Sc6NiTe2 (P-62m): theory against experiment

Lattice constant c: calculated: GGA-PBEsol 3.683 Å | lab: 3.764 Å (polycrystal, 295 K, powder X-ray diffraction)
Band gap: calculated: GGA-PBE 0.00 eV; r2SCAN+rVV10 0.00 eV; revPBE 0.00 eV; SCAN 0.00 eV; LDA 0.00 eV; r²SCAN 0.00 eV; LAK 0.00 eV; GGA-PBEsol 0.00 eV | lab: 0 eV (a metal, no gap)
Lattice constant a: calculated: GGA-PBEsol 7.685 Å | lab: 7.741 Å (polycrystal, 295 K, powder X-ray diffraction)